First-principles data

- SrBi2O6 (space group P-31m), on the r2SCAN structure: G0W0@PBE calculated bandgap energy 2.85 eV; vs experiment: optical gap 2.0 eV (diffuse reflectance)
- TlPbI3 (thallium lead iodide) (space group Cmcm, No. 63), on the r2SCAN+rVV10 structure: G0W0@r2SCAN, plus r2SCAN's shift by spin-orbit coupling calculated bandgap energy 2.56 eV; vs experiment: band gap 2.3 eV (indirect)
- tetragonal CsAuBr3 perovskite (space group I4/mmm): B3LYP calculated bandgap energy 2.03 eV; vs experiment: band gap 1.6 eV (optical measurement)
- SnGeS3 (space group P21/c, No. 14): r2SCANh calculated bandgap energy 2.55 eV; vs experiment: band gap 2.23 eV
- rock-salt sodium chloride: revTPSS calculated bandgap energy 5.38 eV; vs experiment: band gap 9.0 eV
- Li2MoO3(TeO3) (space group P21/c, No. 14): r2SCAN, corrected for spin-orbit coupling calculated bandgap energy 3.34 eV
- Sn2Ta2O7 (space group Fd-3m), on the r2SCAN structure: QSGW calculated bandgap energy 3.19 eV
- monoclinic lithium zirconate: PBE0 calculated bandgap energy 6.35 eV; vs experiment: smallest direct gap 5.5 eV (powder, UV-vis diffuse reflectance)
- KBaB5O9 (space group P21/c), on the r2SCAN structure: TASK calculated bandgap energy 7.80 eV
- BaIn2O4 (space group P21/c, No. 14), on the r2SCAN structure: HSE calculated bandgap energy 2.71 eV; vs experiment: band gap 2.8 eV (monoclinic, powder, diffuse reflectance)
- Na3MoO4Cl (space group P4/nmm): B3LYP calculated bandgap energy 6.23 eV
- BeI2 (beryllium iodide) (space group I41/acd, No. 142): r2SCAN+D4 calculated bandgap energy 4.52 eV
- RbAuI3 (space group C2/m, No. 12), on the r2SCAN+rVV10 structure: G0W0@r2SCAN calculated bandgap energy 1.04 eV; vs experiment: band gap 1.11 eV (distorted double perovskite, monoclinic, powder absorption spectroscopy)
- YCd4O(BO3)3 (space group Cm, No. 8), on the r2SCAN structure: PBE0 calculated bandgap energy 4.48 eV
- BaMnO3 (space group P63mc), on the r2SCAN+U structure: r2SCAN0 calculated bandgap energy 4.92 eV
- La2O2Te (lanthanum oxytelluride) (space group I4/mmm, No. 139): BEEF-vdW calculated bandgap energy 2.06 eV
- Ba6Al4(B6O13)(B6O14)(BO3)2 (space group P-1, No. 2), on the r2SCAN structure: r2SCAN0 calculated bandgap energy 7.31 eV
- CsSmCdSe3 (space group Cmcm, No. 63): PBE0 (remark: 4f levels left out) calculated bandgap energy 3.66 eV; vs experiment: band gap 2.45 eV (single crystal, (001) face)
- cerussite (PbCO3) (space group Pnma): r2SCAN+D3 calculated bandgap energy 3.76 eV; vs experiment: band gap 4.4 eV
- Ba2BiInSe5 (space group Cmc21, No. 36): HSE calculated bandgap energy 1.83 eV; vs experiment: band gap 1.4 eV
- CeRu4Sb12 (space group Im-3, No. 204): HSE calculated bandgap energy 0.00 eV; vs experiment: optical gap 0.05 eV (filled skutterudite, optical)
- spinel sodium tungstate: PBE+U calculated bandgap energy 4.83 eV
- cadmoindite (cadmium indium sulfide), on the r2SCAN structure: evGW0 calculated bandgap energy 2.52 eV; vs experiment: band gap 2.3 eV (thiospinel, powder, UV-vis/NIR diffuse reflectance)
- In2Te3 (space group Imm2): PBE+D3 calculated bandgap energy 0.15 eV; vs experiment: In2Te3 (F-43m): band gap 1.0 eV (298 K)
- hexagonal gallium nitride: r2SCAN-L calculated bandgap energy 1.94 eV; vs experiment: band gap 3.39 eV (wurtzite, 298 K)
- Pd(IO3)2 (palladium iodate) (space group Pbca, No. 61), on the r2SCAN+rVV10 structure: G0W0@PBE calculated bandgap energy 2.43 eV
- orthorhombic terbium manganite: rev-vdW-DF2 (remark: 4f levels left out) calculated bandgap energy 0.48 eV; vs experiment: smallest direct gap 1.7 eV (single crystal, 295 K, ellipsometry)
- CsTmZnTe3 (space group Cmcm, No. 63), on the r2SCAN+rVV10 structure: LC-ωPBE (remark: 4f levels left out) calculated bandgap energy 6.35 eV
- Ru2VGe (space group Fm-3m, No. 225): r2SCAN0 calculated bandgap energy 0.63 eV
- KCu3S2 (space group C2/m, No. 12), on the r2SCAN structure: GLLB-SC calculated bandgap energy 1.66 eV; vs experiment: band gap 1.46 eV (powder, UV-vis absorption)
- scheelite-type lead molybdate, on the r2SCAN structure: G0W0@PBE calculated bandgap energy 4.30 eV
- tetragonal PbTiO3 (space group P4mm): revPBE (remark: it relaxed far from the starting structure) calculated bandgap energy 2.10 eV